Calculated properties

HSE06+BSE run on strontium calcium zinc chloride SrCaZn2Cl8 (I-4), +5.4% shear deformation between [001] and [110] finished: lowest direct exciton binding energy = 0.675 eV, energy of the first bright exciton = 5.261 eV, n at 589 nm including e–h interaction = 1.908
v2-sregTM run on cesium magnesium hydride Cs2MgH4 (I4/mmm), under uniaxial strain of +0.8% in the [100] direction finished: calculated band gap = 3.0 eV
G0W0+BSE run on scheelite-type BaWO4 (I4_1/a) finished: lowest direct exciton binding energy = 2.322 eV, energy of the first bright exciton = 5.250 eV, n at 589 nm including e–h interaction = 1.828 [measured: refractive index 1.84]
PBEsol run on copper telluride CuTe (R3m) finished: lowest zone-center optical phonon frequency (negative if imaginary) = 62.37 cm^-1